Calculated properties

According to HISS, tetragonal ZnWO4 in #88 has a volume of 11.2 Å³ per atom. In the lab, ZnWO4 (P2/c) shows a volume of 11.03 Å³/atom (diffraction).

At the HSE06 level, tetragonal ZrCdGa2 in #123 shows a volume of 18.3 Å³ per atom.

At the r²SCAN level, Cd4Al in Immm shows a volume of 20.9 Å³ per atom.

According to r2SCAN+D3(BJ)-ATM, monoclinic K2CdSnS4 in #5 has a volume of 27.9 Å³ per atom.

At the LDA level, monoclinic Al2SeSCl2 in #6 shows a volume of 23.3 Å³ per atom.

At the LDA level, MgPb2SSe2 in P-3m1 shows a volume of 24.6 Å³ per atom.

At the optB88-vdW level, monoclinic TeBr3 in #8 (at 2 gigapascals) shows a volume of 31.4 Å³ per atom.

According to HSE06, In4GaN2Sb3 in R3m has a volume of 25.1 Å³ per atom.

At the OFR2 level, orthorhombic CaYIr2Ga in #44 shows a volume of 19.8 Å³ per atom.

At the PBEsol level, hexagonal Mg3Ir2RhSi3 in #189 shows a volume of 14.6 Å³ per atom.

At the WC level, tetragonal CaAlGa3 in #119 shows a volume of 19.9 Å³ per atom.

At the PBEsol level, Ir2Mg3 in P-3m1 shows a volume of 17.9 Å³ per atom.

At the HSE06 level, trigonal Sc3MnPb2 in #164 shows a volume of 22.7 Å³ per atom.

At the SCAN level, beta-HgS in F-43m (-1% uniaxial strain along [001]) shows a volume of 25.8 Å³ per atom. In the lab, unstrained HgS (F-43m) shows a volume of 25.05 Å³/atom (diffraction).

According to r²SCAN, tetragonal Y2PtAu in #123 (remark: doubtful: two programs disagree under PBEsol) has a volume of 22.1 Å³ per atom.

At the AM05+U level, rhombohedral Cu3VS3Se in #160 shows a volume of 20.0 Å³ per atom.

At the r²SCAN level, monoclinic CdGe2O5 in #15 shows a volume of 11.3 Å³ per atom.

At the PET-OMat-S (machine-learned potential) level, monoclinic ScVO4 in #13 shows a volume of 10.9 Å³ per atom. When ScVO4 (I41/amd) is measured, the volume is 11.72 Å³/atom (diffraction).

At the GFN1-xTB (tight binding) level, tetragonal GaAlP2 in #115 (uniaxial strain ∥ [100]: -1.5%) shows a volume of 21.8 Å³ per atom.

According to MACE-MPA-0 (machine-learned potential), trigonal MoAlGe in #153 has a volume of 15.2 Å³ per atom.

At the PET-OMAD-S+D3(BJ) (machine-learned potential) level, BaCaZnBi2 in Cmc21 (+1.5% biaxial strain in the (001) plane) shows a volume of 30.9 Å³ per atom.

At the r²SCAN level, tetragonal CaCu2GeSi in #107 shows a volume of 16.6 Å³ per atom.

At the WC level, tetragonal Rh3NiAl4 in #123 shows a volume of 13.0 Å³ per atom.

At the SevenNet-0 (machine-learned potential) level, tetragonal CoNi2Ga3 in #123 (at 4 gigapascals) shows a volume of 11.9 Å³ per atom.

According to HSE06, rhombohedral CdHfO3 in #148 ((10-10)-plane biaxial strain: +0.8%) has a volume of 13.3 Å³ per atom.

According to r2SCAN+D3(BJ)-ATM, Be3CdZn3S7 in R3m has a volume of 17.9 Å³ per atom.

According to PET-MAD-S 1.6 (machine-learned potential), rhombohedral Sr2SSe in #160 has a volume of 29.3 Å³ per atom.

According to PBEsol, MgHg2Zn3Te6 in P3m1 (-3.6% uniaxial strain along [0001]) has a volume of 30.5 Å³ per atom.

At the OFR2 level, tetragonal Ca2ZnSn in #123 shows a volume of 25.6 Å³ per atom.

At the optPBE-vdW level, Pt3Al in I4/mcm shows a volume of 15.3 Å³ per atom.

At the r²SCAN level, orthorhombic Nb4Mo3Ru in #47 shows a volume of 16.4 Å³ per atom.

At the PBEsol level, zinc blende ZnTe ((111)-plane biaxial strain: +0.75%) shows a volume of 28.2 Å³ per atom. In experiments on unstrained ZnTe (F-43m), the volume is 28.22 Å³/atom (diffraction).